We ran PBEsol on NaBrI6 (space group R-3m) and found that its atomic volume is 45.2 Å³ per atom. We ran PET-OMat-S (machine-learned potential) on the Ba-Cd-Pb compound Ba2CdPb7 (space group P-4m2) and found that its atomic volume is 36.9 Å³ per atom. We ran MS-B86bl on IrIn4 (space group Im-3m) and found that its atomic volume is 24.3 Å³ per atom. When Sc2SbSe (space group Pmmn) is calculated with r²SCAN+D3(BJ)-ATM, the atomic volume is 23.0 Å³ per atom. When HfSiO4 (space group Cmmm) is calculated with PET-OMat-S (machine-learned potential), the atomic volume is 10.3 Å³ per atom. Measurements on HfSiO4 (I41/amd) find a volume of 10.73 Å³/atom (diffraction). When hafnium niobium boride (Hf2NbB6) (space group P6/mmm) is calculated with PBEsol, the atomic volume is 9.5 Å³ per atom. When orthorhombic Ta3N5 (+3% uniaxial strain along [001]) is calculated with PBEsol, the atomic volume is 12.9 Å³ per atom. Experimentally, unstrained Ta3N5 (Cmcm) has a volume of 12.82 Å³/atom (diffraction). We ran r2SCAN on yttrium rhodium phosphide (YRhP) (space group I41md) and found that its atomic volume is 18.5 Å³ per atom. We ran r2SCAN on Y6As2SbBi3 (space group C2/m) (at 2 GPa) and found that its atomic volume is 28.1 Å³ per atom. We ran HSE06 on Hf4Ti2SiGe3 (space group Amm2) (+1.2% uniaxial strain along [100]) and found that its atomic volume is 17.8 Å³ per atom. We ran SevenNet-0 (machine-learned potential) on CaCu5-type YCo5 and found that its atomic volume is 13.8 Å³ per atom. Experimentally, it has a volume of 14.02 Å³/atom (diffraction). We ran SCAN on magnesium molybdenum nitride (MgMoN2) (space group P63mc) and found that its atomic volume is 10.7 Å³ per atom. As measured, MgMoN2 (P63/mmc) has a volume of 9.68 Å³/atom (298 K, diffraction). We ran PET-OMat-S (machine-learned potential) on La2Ni2SnSiAs2 (space group P4mm) and found that its atomic volume is 21.6 Å³ per atom. We ran BEEF-vdW on Ag2PtCu4Al3 (space group P3m1) and found that its atomic volume is 16.7 Å³ per atom. When strontium hafnium zirconium phosphide (Sr2HfZrP4) (space group P2/m) (P2/m order with 46% unlike pairs) is calculated with r2SCAN, the atomic volume is 22.9 Å³ per atom. When the Ni-Cu-Al compound NiCuAl (space group Imma) (at 1.5 GPa) is calculated with rVV10, the atomic volume is 12.7 Å³ per atom.